Benchmark for Ba3PbBi6Se13 (P21/m)

Volume
- calculated, r2SCAN+rVV10: 30.09 Å³/atom
- lab: 29.56 Å³/atom (diffraction)

Density
- calculated, r2SCAN+rVV10: 6.96 g/cm³
- lab: 7.081 g/cm³ (monoclinic, 168 K, X-ray density from cell)